Calculated properties

When K3BiO4 (P-1) is measured, the volume is 18.71 Å³/atom (diffraction).
Q: What does DFT-r2SCAN give for K3BiO4 in P2/c?
A: The volume per atom is 17 A^3/atom.

Q: What does DFT-r2SCAN give for HfTa2W4 in P1?
A: The volume per atom is 18 A^3/atom.

Task: estimate the DFT-r2SCAN result for SrGa2GeN4 in I-42m.
Answer: volume per atom 13 A^3/atom

Q: What does DFT-r2SCAN give for FeCo3 in P4/mmm?
A: The volume per atom is 11 A^3/atom.

Q: What does DFT-r2SCAN give for Zr5O3 in Cmc21?
A: The volume per atom is 15 A^3/atom.

Task: estimate the DFT-r2SCAN result for Cm6NiSb2 in Immm.
Answer: volume per atom 28 A^3/atom

Task: estimate the r²SCAN+rVV10 result for Mn2Te2Se in C2/m.
Answer: volume per atom 24 A^3/atom

Task: estimate the DFT-r2SCAN result for TaSiO4 in P321.
Answer: volume per atom 14 A^3/atom